Computed values

[r²SCAN] Cs2Na2Mg4Sb3As [I4mm]: bulk modulus K = 18 GPa
[r²SCAN+D3(BJ)] Ca2Al2S5 [P-3m1]: bulk modulus K = 48 GPa
[PBEsol] SrAg4Sn [F-43m]: bulk modulus K = 77 GPa
[MACE-MPA-0 (machine-learned potential)] Ta2Co2AlAs [Ama2]: bulk modulus K = 196 GPa
[MACE-MPA-0 (machine-learned potential)] La3Al15Zr5O37 [Cc]: bulk modulus K = 122 GPa
[LDA] ZrAu7 [Fm-3m]: bulk modulus K = 200 GPa
[rev-vdW-DF2] Sc2Se2S [R3m]: bulk modulus K = 37 GPa
[LDA] Co2AlPb2 [P-3m1]: bulk modulus K = 64 GPa
[PBEsol] ScMn2 [Fd-3m]: bulk modulus K = 186 GPa
[PBEsol] SrRuO3 [P63mc]: bulk modulus K = 70 GPa; vs lab value: SrRuO3 (orthorhombic perovskite, Pnma): bulk modulus = 192 GPa (powder, 300 K, high-pressure XRD equation of state)
[PBEsol] Ni8Sb2P [C2/m] (remark: doubtful: it relaxed to a cell whose proportions differ from the given one's by over 8%): bulk modulus K = 183 GPa
[MACE-MPA-0 (machine-learned potential)] Ti6IrGa2 [P-62m]: bulk modulus K = 129 GPa
[MACE-MPA-0 (machine-learned potential)] Ca2LuPd7P3 [I-4m2]: bulk modulus K = 102 GPa
[PBEsol] Ti4IrNi3 [R-3m]: bulk modulus K = 190 GPa
[MACE-MPA-0 (machine-learned potential)] GdLaO3 [P63/mmc]: bulk modulus K = 114 GPa
[SevenNet-l3i5 (machine-learned potential)] Zr3MoCo2Cu2 [P4mm] (remark: doubtful: it relaxed to a cell whose proportions differ from the given one's by over 8%): bulk modulus K = 129 GPa